r²SCAN+rVV10 gives orthorhombic Cs2CdGe3Se8 (space group P212121, #19) an energy required to separate the solid into free neutral atoms of 3.37 eV per atom.
vdW-DF3-opt2 predicts that L12 ZrRh3 has an elastic constant C33 of 339 GPa, an elastic constant C44 of 152 GPa and an elastic constant C66 of 152 GPa.
rev-vdW-DF2 predicts that A15 Nb3Ir has a lattice parameter along the a axis of 5.140 Å. Experiment gives it a = 5.135 Å (experimental value quoted from ICSD 640833).
rVV10 predicts that hexagonal VCo3 (space group P63/mmc, #194) has a lattice parameter along the a axis of 5.000 Å and a c-axis length of 12.191 Å. In experiments on it, a = 5.032, c = 12.27 Å (diffraction).
BLYP gives rock-salt EuS (space group Fm-3m) a net spin moment of 3.50 μ_B/atom. Measurements on EuS (Fm-3m) find a saturation moment per atom of 3.45 μB.
r²SCAN+rVV10 predicts that cubic indium monoarsenide (space group F-43m, #216) has a calculated bandgap of 0.13 eV. Experiment gives it a band gap of 0.35 eV (298 K).
PBE+D3 gives C15 LuRh2 (space group Fd-3m) a net spin moment of 0.00 μ_B/atom.
PBE+U gives brunogeierite (iron(II) orthogermanate) (remark: in its own antiferromagnetic order) a net spin moment of 0.00 μ_B/atom.